Computed values

Compound & Symmetry & System & experiment & Method & Result \\
\hline
Ni$_2$GeSi & #25 & uniaxial strain ε = +2% along [100] & - & r2SCAN & mean density of states in a window of roughly ±0.2 eV centred on E$_F$ 0.288 states/eV per atom; Fermi velocity averaged over the Fermi surface 6.192 10⁵ m/s \\
Bi$_4$Se$_3$Te$_3$ & #6 & (001) in-plane biaxial strain of +1.5%, no out-of-plane cell relaxation & - & HSE06 & calculated E$_g$^dir 1.166 eV \\
Co & Im-3m & - & Co (Im-3m): ordered moment = 1.7 μB (film, for Co) & PBE & mean density of states in a window of roughly ±0.2 eV centred on E$_F$ 1.501 states/eV per atom; Fermi velocity averaged over the Fermi surface 3.248 10⁵ m/s; spin polarization near E$_F$ -80.12 %; largest atomic spin magnetic moment 1.862 μ_B \\
hexagonal LiI & - & - & LiI (P63mc): optical gap = 6.12 eV (film, exciton spectrum) & HSE06 & calculated band gap E$_g$ 5.15 eV \\
NiCo$_2$Ru$_2$Si$_{10}$ & #160 & uniaxial strain ε = +1.5% along [0001] & - & AM05 & mean density of states in a window of roughly ±0.4 eV centred on E$_F$ 0.354 states/eV per atom \\
CoVSi & #216 & +3% (001) biaxial strain & - & GW (G0W0 from PBE) & calculated E$_g$^dir 1.490 eV \\
Ca2NiSn2O7 & P-421m & - & - & r2SCAN & largest atomic spin magnetic moment 1.640 μ_B \\
CaLi$_4$B$_2$O$_6$ & #58 & +1.5% (100) biaxial strain & - & PBE & effective mass of electrons 0.62 m_0 \\